formula & space group & system & theory & result & measured \\
\hline
Cl3 I3 Ti2 & Amm2, orthorhombic & - & r²SCAN & largest spin moment on one atom 0.059 μB & - \\
Cs1 O6 Te2 & Fd-3m, cubic & in the CsSe2O6 lattice & r2SCAN+D4 & theoretical band gap 0.00 eV & unstrained Cs1 O6 Te2 (R-3m): band gap = 1.36 eV (powder, diffuse reflectance) \\